In3As2Sb in I-4m2, No. 119 was studied in MS2 (remark: doubtful: it includes the strain energy of another functional's geometry), where its formation energy equals -0.17 eV/atom. In5IrLa in P4/mmm, No. 123 (under biaxial strain of +0.8% in the (001) plane) was studied in DFT (PBEsol), where its volume equals 23.8 Å³/atom. Within DFT (PBE), Ti3N2O3 in Cmcm, No. 63 (pressurized to 6 GPa) is found to have a volume of 11.3 Å³/atom. AlGaO3 in R-3, No. 148 (under uniaxial strain of -1.2% in the [0001] direction) was studied in PET-OMAD-S (machine-learned potential), where its volume equals 9.1 Å³/atom. ZnHgS2 in P2, No. 3 (under uniaxial strain of -1.2% in the [001] direction) was studied in DFT (PBEsol), where its hole mass (harmonic mean over directions) equals 0.813 m_e, its energy relative to the unstrained cell equals 0.649 meV/atom and its uniaxial stress, positive in tension equals -0.824 GPa. Within r²SCAN+rVV10, GaTiCl6 in R3, No. 146 is found to have a volume of 23.7 Å³/atom. AlGa3As4 in P-4m2, No. 115 was studied in DFT (PBEsol), where its lattice constant a equals 4.026 Å, its lattice constant c equals 11.36 Å, its density equals 4.833 g/cm³, its mean distance to the nearest neighbour equals 2.462 Å, its shortest distance from Ga to its first shell of neighbours equals 2.463 Å and its longest distance from Ga to its first shell of neighbours equals 2.467 Å. Within GW (G0W0 from PBEsol), InScN2 in P4/mmm, No. 123 (uniaxially strained by -1.5% along [100], zero transverse strain) is found to have a computed band gap of 1.32 eV. Within DFT (PBE), Zr3Si3N8 in R3, No. 146 (under biaxial strain of -4.5% in the (0001) plane) is found to have a hole mass (harmonic mean over directions) of 2.073 m_e. gamma-CuBr (starting from the zincblende phase) was studied in PBE+D3(BJ), where its volume equals 22.5 Å³/atom. Measurements on CuBr (F-43m) find a volume of 23.03 Å³/atom (diffraction). Within revTPSS, SiHfSe4 in Cmmm, No. 65 is found to have a density of states within about 0.2 eV of the Fermi level of 0.160 states/eV per atom. Rb6BiAs in P4/mmm (at 1.5 GPa) was studied in DFT (PBE) (remark: doubtful: the gap is so narrow that the bands may be inverted), where its mean electron effective mass equals 0.09 m_e.